DFT results

[PBEsol] Fe2Co3Ni3 in #99, under biaxial strain of +1.5% in the (110) plane: total magnetic moment per atom = 1.48 Bohr magnetons per atom
[PBEsol] Ni2AuSn in #63, [100] axis strained uniaxially by -1.2%: volume = 14.2 Å^3/atom
[r2SCAN] GeSi3C3Sn in Cm: shortest center-to-vertex distance in the Si coordination polyhedron = 1.885 angstrom, maximum first-shell bond length around silicon = 1.966 angstrom
[r2SCAN+D3(BJ)] Mo2S2SeTe in P3m1: calculated energy gap = 0.42 eV
[LDA] In5Ga3S8 in P3m1: CBM effective mass = 0.15 m_0
[PBEsol] BaCaTi2O6 in #99: ΔEf = -3.22 eV/atom
[PBE] MnFePtNi5 in #74: ΔEf = -0.16 eV/atom
[mBJ] CdIn2Se4 in P-42m, +1% biaxial strain in the (001) plane, other dimensions held: CBM effective mass = 0.21 m_0 [expt.: unstrained CdIn2Se4 (α, P-42m): electron mass = 0.15 m_e (300 K, thermoelectric power)]
[PBEsol] Co2Ni2Ru in #166 (remark: not the ground state): volume = 11.1 Å^3/atom
[LDA] rock-salt TaC in Fm-3m, +3% uniaxial strain along [001]: near-Fermi-level density of states (DOS, window half-width ≈ 0.2 eV) = 0.325 states/eV per atom, average Fermi velocity = 9.274 10⁵ m/s
[CHGNet 0.3.0 (machine-learned potential)] TlSe-type TlInTe2, under biaxial strain of +2% in the (110) plane: energy difference ΔE with respect to the unstrained lattice = 1.017 meV atom⁻¹, mean in-plane stress σ∥ (positive = tensile) = 0.238 GPa
[PBEsol] CeZn5 in #191, +2.4% biaxial (11-20) strain at constant perpendicular cell length: calculated energy gap = 0.00 eV
[r2SCAN] B2NSb in #156, +2% biaxial (0001) strain at constant perpendicular cell length: total DOS at the Fermi energy = 0.204 states/eV per atom
[PBE] B27-TiB, +3% biaxial (100) strain at constant perpendicular cell length: mean distance to the closest neighbouring atom = 2.116 angstrom, shortest center-to-vertex distance in the Ti coordination polyhedron = 2.387 angstrom, maximum first-shell bond length around titanium = 2.653 angstrom
[CHGNet 0.3.0+D3(BJ) (machine-learned potential)] zinc-blende CuCl in #216, under biaxial strain of +0.75% in the (110) plane (remark: without LO-TO splitting): highest Γ-point phonon frequency = 184 cm^-1 [expt.: unstrained CuCl (F-43m): highest zone-centre phonon = 173 cm⁻¹ (single crystal, 80 K, Raman)]
[PBE+D3(BJ)] ordered Ge0.5Si0.5C in #187, under biaxial strain of +0.75% in the (0001) plane: energy difference ΔE with respect to the unstrained lattice = 3.066 meV atom⁻¹, mean in-plane stress σ∥ (positive = tensile) = 4.516 GPa
[rev-vdW-DF2] PtSbF in #156, P = 2 GPa: lattice parameter a = 3.710 angstrom, unit-cell parameter c = 4.514 angstrom, crystallographic density Dx = 10.36 g/cc, mean distance to the closest neighbouring atom = 2.532 angstrom, mean distance between the antimony site and the 3 closest atoms = 2.600 angstrom
[GFN1-xTB (tight binding)] ordered In0.8Al0.2P in #160, under biaxial strain of -2% in the (0001) plane: energy difference ΔE with respect to the unstrained lattice = 8.233 meV atom⁻¹, mean in-plane stress σ∥ (positive = tensile) = -2.606 GPa
[PBE] Ga3Se2S, atomically thin sheet: CBM effective mass = 0.18 m_0
[PBEsol] CdZnSSe in P3m1, -1.5% biaxial strain in the (0001) plane: volume = 23.4 Å^3/atom
[PET-OMAD-S (machine-learned potential)] PbSn4S5 in #139, under biaxial strain of +1.5% in the (001) plane: energy difference ΔE with respect to the unstrained lattice = 5.042 meV atom⁻¹, mean in-plane stress σ∥ (positive = tensile) = 2.121 GPa
[PBEsol] AlB2-type ThNi2: volume = 17.6 Å^3/atom [expt.: volume = 17.50 Å³/atom (diffraction)]
[PBEsol] FeNiSi2 in #31, under biaxial strain of -4.5% in the (001) plane: energy difference ΔE with respect to the unstrained lattice = 56.87 meV atom⁻¹, mean in-plane stress σ∥ (positive = tensile) = -17.94 GPa
[r2SCAN] marcasite-type OsP2 in #58: CBM effective mass = 0.80 m_0